crystal & space group & system & theory & remark & result & lab value \\
\hline
niobium vanadium sulfide Nb₃VS₁₀ & Pm & - & LAK & doubtful & mean electron mass 1.46 electron masses & - \\
Tl₂GeSe₃ & P-1 & ε_biax = -0.75% in the (001) plane & hybrid DFT (HSE06) & - & theoretical smallest direct gap 1.969 eV; hole mass (harmonic mean over directions) 0.580 m_e & unstrained Tl2GeSe3 (triclinic, P-1): band gap = 1.7 eV \\
intermetallic CoPt₂Cu₅ & I4/mmm & - & DFT (PBEsol) & - & density of states within about 0.2 eV of the Fermi level 0.895 states/eV per atom; largest spin moment on one atom 1.491 μB & - \\
orthorhombic perovskite ScVO₃ & - & ε = +1% along [010], all other strain components zero & DFT (PBEsol) & - & net moment 0.40 μB per atom & - \\
MgTe & F-43m & at 3 GPa & GLLB-SC & - & mean electron mass 0.38 electron masses & - \\
cobalt nickel silver antimonide CoNiAgSb₄ & C2/m & ε_biax = +0.5% in the (010) plane & DFT (r2SCAN) & - & density of states within about 0.4 eV of the Fermi level 0.515 states/eV per atom & - \\
barium cobalt copper nitride Ba₂CoCuN & P4/mmm & - & PBEsol+DMFT & - & theoretical band gap 0.00 eV & - \\
C14 Laves phase TiCr₂ & - & ε_biax = -2% in the (0001) plane & PET-OMat-S (machine-learned potential) & - & volume 13.1 Å³ per atom & unstrained TiCr2 (P63/mmc): volume = 14.05 Å³/atom (diffraction) \\
ordered TaSi₁.₅Ge₁.₅C & R3m & - & DFT (r2SCAN) & - & density 6.961 g/cm³; mean distance to the nearest neighbour 2.141 Å; lattice constant a 3.296 Å; lattice constant c 52.34 Å; mean distance from the Ta site to its first shell of neighbours 2.456 Å & - \\
MnCN₂ & P-6m2 & - & PBEsol+DMFT & - & largest lasting moment of a d shell in the paramagnet 4.729 μB; largest instantaneous moment of a d shell 4.757 μB & - \\
SiO₂ & I4₁/amd & - & MACE-MPA-0 (machine-learned potential) & - & energy relative to the C2/m structure 31.16 meV/atom & - \\
iron cobalt nickel boride Fe₂CoNiB₄ & Amm2 & - & DFT (r2SCAN) & doubtful: it includes the strain energy of another functional's geometry & energy of formation -0.25 eV per atom & - \\
L12 VRh₃ & - & ε_biax = +0.8% in the (111) plane & DFT (r2SCAN) & - & lattice constant a 3.794 Å; density 10.94 g/cm³; mean distance to the nearest neighbour 2.672 Å; shortest distance from V to its first shell of neighbours 2.672 Å; longest distance from V to its first shell of neighbours 2.693 Å; strain normal to the (111) plane -0.395 % & unstrained VRh3 (L1_2, Pm-3m): a = 3.795 Å \\
silver lead iodide AgPbI₃ & Cmcm & - & MACE-MPA-0 (machine-learned potential) & - & energy of formation -0.55 eV per atom & - \\
Cu₄P₃S₄ & P-1 & ε_biax = -1.6% in the (001) plane & B1WC & - & theoretical band gap 2.06 eV & - \\
rubidium potassium mercury antimonide Rb₃K₂HgSb₂ & R-3m & - & DFT (PBEsol) & - & density of states within about 0.2 eV of the Fermi level 0.477 states/eV per atom & - \\